RS-DDH run on calcium wolframate in I41/a, (001) in-plane biaxial strain of +1.5%, no out-of-plane cell relaxation finished: calculated band gap = 6.8 eV
r2SCAN meta-GGA run on CrB-type yttrium monosilicide in Cmcm finished: volume = 22 Å³ per atom
HSE06 hybrid DFT run on Nb2RuTaW2 in Cmmm finished: lowest optical phonon at the zone centre (negative if imaginary) = 60.69 cm⁻¹
MACE-MPA-0 (machine-learned potential) run on GaRu4Sc2Zn in P4/mmm finished: elastic constant C44 = 67.87 GPa, Poisson's ratio (Hill average) = 0.317, longitudinal speed of sound in a polycrystal = 5.155 km/s, transverse speed of sound in a polycrystal = 2.670 km/s, elastic Debye temperature = 358.9 K
HSE06 hybrid DFT run on NaRbBi2Se4 in C2 finished: calculated smallest direct gap = 1.945 eV
DFT-LDA run on defect chalcopyrite zinc aluminum telluride finished: formation energy = -0.4 eV per atom
DFT (PBEsol) run on La3Ni4Y in Cm finished: longitudinal speed of sound in a polycrystal = 3.565 km/s, transverse speed of sound in a polycrystal = 1.611 km/s, elastic Debye temperature = 196.0 K
DFT (PBEsol) run on K3Sc3Se5Te in Cm finished: hole mass (harmonic mean over directions) = 0.352 m_e, shear modulus (Hill average) = 25.72 GPa, Young's modulus (Hill average) = 63.86 GPa, highest zone-centre vibration of the computed cell = 269.1 cm⁻¹, energy of mixing from KScSe2 and KScTe2 in the R-3m structure = 9.946 meV/atom, Poisson's ratio (Hill average) = 0.241
SOGGA run on ordered Nb0.125Ta0.875 in P4/mmm finished: volume = 18 Å³ per atom
HSE06 hybrid DFT run on In4PAs2Sb in P-4m2 finished: lowest optical phonon at the zone centre (negative if imaginary) = 42.01 cm⁻¹
HSE06 hybrid DFT run on HNa3S in Pm-3m finished: volume = 17 Å³ per atom
r2SCAN meta-GGA run on CuNb3 in Cmmm, in the Nb3Pd lattice finished: phonon-limited resistivity at 300 K = 25 μΩ cm
PET-MAD-S 1.6 (machine-learned potential) run on AlCs2H5 in P4/mmm finished: elastic constant C44 = 14.99 GPa, Poisson's ratio (Hill average) = 0.217, longitudinal speed of sound in a polycrystal = 3.285 km/s, transverse speed of sound in a polycrystal = 1.976 km/s, elastic Debye temperature = 239.6 K
PET-OMat-S (machine-learned potential) run on zinc-blende CdTe in F-43m, +1.5% uniaxial strain along [110] finished: volume = 37 Å³ per atom; vs observed: unstrained CdTe (F-43m): volume 34.01 Å³/atom (diffraction)
r2SCAN meta-GGA run on Al2CrFe2Re3 in Fmmm finished: density of states within about 0.4 eV of the Fermi level = 0.740 states/eV per atom, shear modulus (Hill average) = 133.2 GPa, Young's modulus (Hill average) = 343.8 GPa, highest zone-centre vibration of the computed cell = 429.3 cm⁻¹, Poisson's ratio (Hill average) = 0.290, longitudinal speed of sound in a polycrystal = 6.015 km/s
DFT (PBEsol) run on hafnium(IV) sulfide in I4/m finished: volume = 26 Å³ per atom